Calculated properties

Q: What does r2SCAN give for NdEr3S6 (space group P2_1/m, No. 11) (remark: 4f levels left out)?
A: The theoretical min. direct gap is 1.33 eV.

Q: What does r2SCAN give for SrLa4ON4 (space group I4/m, No. 87)?
A: The theoretical min. direct gap is 0.85 eV.

Task: estimate the r2SCAN result for LiAuF6 (space group R-3).
Answer: theoretical min. direct gap 2.66 eV and theoretical band gap in the presence of spin-orbit coupling 2.63 eV

Q: What does r2SCAN+rVV10 give for LiHgPO4 (space group P-42_1m, No. 113)?
A: The theoretical min. direct gap is 3.15 eV and the theoretical band gap in the presence of spin-orbit coupling is 2.43 eV.

Task: estimate the r2SCAN result for Cu2Al2TeS3 (space group C2, No. 5).
Answer: theoretical min. direct gap 1.62 eV and theoretical band gap in the presence of spin-orbit coupling 1.61 eV

Q: What does r2SCAN give for Sr2PrSbO6 (space group P2_1/c, No. 14) (remark: 4f levels left out)?
A: The theoretical min. direct gap is 4.57 eV, the theoretical band gap in the presence of spin-orbit coupling is 4.40 eV and the theoretical minimum vertical band gap in the presence of SOC is 4.57 eV.

Task: estimate the r2SCAN result for Sr2Ti7O16 (space group R-3, No. 148).
Answer: theoretical min. direct gap 3.04 eV

Q: What does r2SCAN+U give for Ni3TeO6 (nickel orthotellurate) (space group R3, No. 146)?
A: The theoretical min. direct gap is 2.44 eV and the theoretical band gap in the presence of spin-orbit coupling is 2.37 eV.
Measurements on Ni3TeO6 (R3) find a band gap of 2.6 eV (single crystal, optical transmittance).

Q: What does r2SCAN+rVV10 give for CuCN2 (space group Cmcm)?
A: The theoretical min. direct gap is 0.79 eV.

Task: estimate the r2SCAN result for ScV3O9 (space group C2/c).
Answer: theoretical min. direct gap 3.01 eV

Q: What does r2SCAN give for Sr2Pt3O8 (space group R-3m, No. 166)?
A: The theoretical min. direct gap is 1.14 eV and the theoretical band gap in the presence of spin-orbit coupling is 1.06 eV.

Task: estimate the r2SCAN+U result for V3O3(PO4) (space group R3m, No. 160).
Answer: theoretical min. direct gap 1.38 eV

Task: estimate the r2SCAN+U result for CuMnSbO6 (space group P4_2nm, No. 102).
Answer: theoretical min. direct gap 0.79 eV and theoretical band gap in the presence of spin-orbit coupling 0.61 eV

Task: estimate the r2SCAN result for Ca2WO5 (space group C2, No. 5).
Answer: theoretical min. direct gap 4.15 eV and theoretical band gap in the presence of spin-orbit coupling 3.88 eV

Q: What does r2SCAN give for NaMnAs (space group P4/nmm)?
A: The theoretical min. direct gap is 1.31 eV.

Task: estimate the r2SCAN+U result for Ba2Mn(PO4)2 (space group P2_1/c, No. 14).
Answer: theoretical min. direct gap 4.31 eV